Calculations on monoclinic Mg2Zn3Ge4P9 (space group C2) with r²SCAN yield a volume per atom of 20.8 Å³ per atom.

As measured, Ca3WO6 (P21/c) has a volume of 12.91 Å³/atom (diffraction). Calculations on double perovskite Ca3WO6 with r²SCAN yield a volume per atom of 12.8 Å³ per atom.